crystal	space group	observed	method	calculated minimum direct band gap [eV]
Hf2SSe3	Pm, monoclinic	Hf2SSe3 (alloy, P-3m1): band gap 1.35 eV (300 K, optical absorption edge)	HSE06+D3(BJ)	1.441